First-principles data

Crystal	Symmetry	Case	Method	Result	experiment
orthorhombic B2C14CsLi	#47	-	DFT-r2SCAN	volume 12.1 Å³ per atom	-
monoclinic O7Sc2Ti2	#12	point defect He_i	DFT-r2SCAN	binding energy of one added He atom -0.61 eV; volume that one added He atom takes up 2.4 Å³; change of the cell's net moment with one He atom added 0.00 μB	-
cubic calcium pyroantimonate	#227	ion: Cu, by: interstitial, directions: 1	a search for hops corrected in HSE06 (with a learned potential, which alone relaxed some or all structures)	migration barrier for interstitial Cu along the easiest path, by HSE06 2.39 eV	-
rhombohedral CsS2Y	#166	gap: HSE06, wavelength: 589, thickness: 500	an independent-particle absorption spectrum (r²SCAN+rVV10, shifted to HSE06's gap)	theoretical height of the onset of absorption above the band gap 0.62 eV; refractive index at 589 nm 2.25; birefringence at 589 nm 0.059	-
tetragonal N35O5Sc39Sr	#83	-	DFT-r2SCAN	shear modulus 159 GPa; Young's modulus 379 GPa	-
cubic carborundum	#223	-	r²SCAN+rVV10	shear modulus 115 GPa; Young's modulus 285 GPa	SiC (phase not stated): shear modulus = 168 GPa (298 K), Young's modulus = 470 GPa (whisker)
monoclinic copper(I) orthovanadate	#15	-	DFT-r2SCAN	volume 11.4 Å³ per atom	-
cubic Mn2O7Pb2(1 1 1) surface	#227	-	RPBE	adsorption energy of O by RPBE 2.71 eV; adsorption energy of Cl by RPBE 0.42 eV; adsorption energy of O less that of Cl by RPBE 2.29 eV	-
tetragonal As2Be4Te3Zn2	#119	-	DFT-r2SCAN	net magnetic moment 0.00 μB per atom	-
Sc2BiSb	R-3m	(10-14) surface, slab: large	learned potential, on a structure that it relaxed and DFT didn't	adsorption energy of O by a learned potential, on a structure that it relaxed and DFT didn't -0.51 eV	-
Cs3NbTeS3	Pm	-	r²SCAN+rVV10	formation energy -1.39 eV per atom	-
orthorhombic Tc3TiV2	#65	-	DFT-r2SCAN	shear modulus 112 GPa; Young's modulus 291 GPa	-
rhombohedral CGaTi6	#148	-	DFT-r2SCAN	shear modulus 61 GPa; Young's modulus 158 GPa	-
cubic BaFeO3	Pm-3m	-	r²SCAN+U	largest atomic moment 3.60 μB; magnetisation 0.75 T; size of the spin polarisation at Fermi level 63 %; lead of parallel spins over the best other order 30 meV per magnetic atom	saturation moment per atom = 0.7 μB (cubic perovskite, powder, in a saturating field, magnetisation)
monoclinic Cs7SbTe2	#11	-	r²SCAN+rVV10	bulk modulus 12 GPa	-
orthorhombic Al2Mo2N6Ta	#63	-	DFT-r2SCAN	shear modulus 192 GPa; Young's modulus 467 GPa	-
monoclinic C8Hf4MgNb6Sn4	#10	compare: mixture	DFT-PBEsol	volume in PBEsol 15.15 Å³ per atom; formation energy in PBEsol -0.652 eV per atom	-
SrBiO2Cl	Cmcm	-	r²SCAN+rVV10	density 6.18 g/cm³; energy above competing phases -56 meV/atom; cohesive energy 4.60 eV/atom	-
monoclinic Al3Ir8Li3Sn5Ta8(0 1 0) surface	#8	-	DFT-r2SCAN	surface energy 2.32 J/m²	-
β-tungsten monoboride	-	-	DFT-r2SCAN	bulk modulus 361 GPa	WB (I41/amd): bulk modulus = 381 GPa (powder, radial X-ray diffraction in a diamond anvil cell to 36 GPa)
orthorhombic rhodium monoarsenide	#62	-	DFT-r2SCAN	density 9.46 g/cm³; energy above competing phases 23 meV/atom; cohesive energy 4.68 eV/atom; states at Fermi level 0.43 per eV per atom	density = 9.72 g/cm³ (cherepanovite, natural mineral with minor Ru, Pt, Ni, calculated from X-ray cell)
Ca2RhNbO6	P21/c	N on O's site	r²SCAN, against HSE06's band edges	defect's donor level, below the conduction-band bottom 1.63 eV; defect's acceptor level, above the valence-band top 1.19 eV; defect's deepest level, from the nearer band edge 1.19 eV	-
IrAs2	P2/c	-	DFT-r2SCAN	density 10.68 g/cm³; energy above competing phases 23 meV/atom; cohesive energy 4.81 eV/atom	IrAs2 (P21/c): density = 10.86 g/cm³ (300 K)
Sc2Hf3N6	C2/m	neutral N vacancy, N-rich	DFT-r2SCAN	formation energy 3.30 eV	-
orthorhombic B4Cr4Ga	#71	-	DFT-r2SCAN	largest atomic moment 1.17 μB; magnetisation 0.00 T; size of the spin polarisation at Fermi level 0.00 %; lead of parallel spins over the best other order -45 meV per magnetic atom	-
Ba2(SO4)2·H2O	P1	-	DFT-r2SCAN	density 3.50 g/cm³; cohesive energy 4.78 eV/atom	-
hexagonal AgS14Ta6Ti	#176	-	DFT-r2SCAN	density 6.23 g/cm³; energy above competing phases 23 meV/atom; cohesive energy 5.57 eV/atom; states at Fermi level 0.24 per eV per atom	-
triclinic KSc17Se25	#1	-	DFT-r2SCAN	net magnetic moment 0.00 μB per atom	-
rhombohedral Ba2Mg2Sb2Te(01-15) surface	#166	-	r²SCAN+rVV10	ionization potential 4.00 eV	-
monoclinic Ba6CuK2Nb6O30Ta3	#10	-	DFT-r2SCAN	volume 15.3 Å³ per atom	-
orthorhombic ordered GaSb0.2As0.8	#36	-	DFT-r2SCAN	theoretical band gap 0.14 eV	-
Sc2Al2Si11C11O6	P3m1	(0001) surface	HSE06, as a correction to r²SCAN+rVV10	ionisation energy by HSE06 8.17 eV; electron affinity by HSE06 5.67 eV	-